Q: What does PBE give for PtNi (space group R$\bar{3}$m)?
A: The average DOS within approximately ±0.2 eV of the Fermi level is 1.481 states/eV per atom, the average Fermi velocity is 3.237 10⁵ m/s, the spin polarisation of the electronic states near the Fermi level is -66.61 % and the largest on-site spin moment is 0.794 Bohr magnetons.
Experimentally, Ni0.5Pt0.5 (alloy, Fm-3m) has an ordered moment of 0.28 μB (for Ni, magnetic diffuse neutron scattering).

Q: What does PBEsol give for Al$_{2}$RuFeO$_{6}$ (space group R3) ((0001) plane strained biaxially by +2.25%, remaining dimensions unchanged) (remark: doubtful)?
A: The avg. NN distance r$_{NN}$ is 1.922 angstrom, the shortest O nearest-neighbour distance is 1.882 angstrom and the longest O bond length in the first coordination shell is 2.135 angstrom.

Task: estimate the LDA result for HfTiI8 (space group C2).
Answer: hole effective mass (harmonic mean over directions) 0.588 m₀

Task: estimate the PBEsol result for GdPt$_{3}$ (space group Pm$\bar{3}$m).
Answer: stiffness matrix element C12 153.4 GPa, stiffness matrix element C44 95.70 GPa, largest on-site spin moment 6.787 Bohr magnetons, Voigt-Reuss-Hill Poisson ratio ν$_{VRH}$ 0.319, longitudinal sound velocity v$_{l}$ (polycrystalline) 4.078 km/s and transverse acoustic velocity v$_{T}$ in polycrystalline form 2.104 km/s

Q: What does PBE give for CdHgTe$_{2}$ (space group P3m1) ([11$\bar{2}$0] axis strained uniaxially by +1%)?
A: The total energy per atom referenced to zero strain is 0.348 meV atom⁻¹ and the σ (uniaxial, tension positive) is 0.315 GPa.

Task: estimate the LDA result for rock-salt barium sulphide (space group Fm$\bar{3}$m) (pressurized to 3 GPa).
Answer: mean atomic volume 29 Å³ per atom
Experimentally, BaS (Fm-3m) at ambient pressure has a volume of 32.58 Å³/atom (diffraction).

Q: What does LDA give for AgIn2 (space group C2/m)?
A: The formation energy from the elements is 0.0 eV/atom.

Task: estimate the PBE result for PtCo$_{3}$SiS$_{2}$ (space group R$\bar{3}$m) (pressurized to 20 GPa).
Answer: total magnetic moment per atom 0.3 Bohr magnetons per atom

Q: What does Stillinger-Weber (force field) give for a sheet of Mo2SeTe3 (+0.5% uniaxial strain along a shortest lattice vector)?
A: The total energy per atom referenced to zero strain is 0.230 meV atom⁻¹ and the 2D uniaxial stress σ (positive in tension) is 0.416 N/m.

Task: estimate the r2SCAN result for SnGeO$_{2}$ (space group P4/nmm) (remark: doubtful: it includes the strain energy of another functional's geometry).
Answer: formation energy from the elements -1.2 eV/atom

Task: estimate the PBEsol result for a sheet of VFeI$_{6}$ (remark: doubtful).
Answer: largest on-site spin moment 3.487 Bohr magnetons

Task: estimate the LDA result for Sc$_{2}$Ru$_{2}$AsP (space group P$\bar{6}$).
Answer: density ρ 7.389 g/cm3, avg. NN distance r$_{NN}$ 2.523 angstrom, a 6.481 angstrom, c-axis lattice parameter 7.376 angstrom and mean distance between the scandium site and the 15 closest atoms 2.971 angstrom

Task: estimate the GW (G0W0 from PBE) result for zinc-blende CdS (space group F-43m) (-0.75% biaxial strain in the (110) plane).
Answer: computed VBM–CBM gap 1.9 eV
When unstrained CdS (sphalerite, F-43m) is measured, the band gap is 2.42 eV (298 K).

Q: What does PET-OMat-S (machine-learned potential) give for MgRuO$_{3}$ (space group R$\bar{3}$)?
A: The Hill shear modulus is 49.61 GPa, the Hill Young's modulus E$_{H}$ is 133.9 GPa, the stiffness matrix element C11 is 188.8 GPa, the stiffness matrix element C12 is 117.1 GPa, the stiffness matrix element C13 is 123.2 GPa and the stiffness matrix element C33 is 240.6 GPa.

Task: estimate the HSE06 result for β-Mg3As2 (space group P-3m1).
Answer: computed direct band gap 1.707 eV
As measured, Mg3As2 (cubic, Ia-3) has a band gap of 2.6 eV.

Q: What does MS2 give for Mo (space group Im-3m)?
A: The mean atomic volume is 15 Å³ per atom.
When it is measured, the volume is 15.58 Å³/atom (diffraction).

Q: What does GFN1-xTB (tight binding) give for Pb$_{3}$SnTe$_{4}$ (space group P4/mmm)?
A: The mean atomic volume is 29 Å³ per atom.

Task: estimate the PBEsol result for W$_{2}$Ta$_{3}$ (space group Fmmm).
Answer: mean atomic volume 17 Å³ per atom

Q: What does PBE give for Ir3Ni5Ge2Si6 (space group Pm)?
A: The average DOS within approximately ±0.4 eV of the Fermi level is 0.304 states/eV per atom.

Q: What does r2SCAN give for In$_{3}$Ga$_{3}$PAs$_{5}$ (space group Pmm2) ([001] axis strained uniaxially by -0.75%)?
A: The computed VBM–CBM gap is 0.5 eV.

Q: What does LDA give for SnSi$_{3}$C$_{2}$Ge$_{2}$ (space group Pmm2) ((001) plane strained biaxially by +0.8%)?
A: The average DOS within approximately ±0.2 eV of the Fermi level is 0.255 states/eV per atom.

Task: estimate the PBEsol result for Al$_{2}$AgCu (space group P$\bar{6}$m2).
Answer: density ρ 6.300 g/cm3, avg. NN distance r$_{NN}$ 2.618 angstrom, a 2.854 angstrom, c-axis lattice parameter 8.424 angstrom and mean distance between the aluminum site and the 12 closest atoms 2.764 angstrom

Q: What does MACE-MPA-0 (machine-learned potential) give for MgAl2O4 spinel (space group Fd-3m)?
A: The Hill shear modulus is 99.16 GPa, the Hill Young's modulus E$_{H}$ is 252.6 GPa, the stiffness matrix element C11 is 264.7 GPa, the stiffness matrix element C12 is 146.6 GPa and the stiffness matrix element C44 is 140.4 GPa.
As measured, it has a shear modulus of 107.2 GPa (spinel, single crystal, 298 K, Hill average from single-crystal elastic constants, ultrasonic pulse), a Young's modulus of 260 GPa (spinel, typical, dense ceramic), a C11 of 279 GPa (cubic, single crystal), a C12 of 153.72 GPa (spinel, single crystal, 298 K) and a C44 of 154 GPa (single crystal).

Task: estimate the PBEsol result for SiGe (space group P3m1).
Answer: bulk modulus B 82 GPa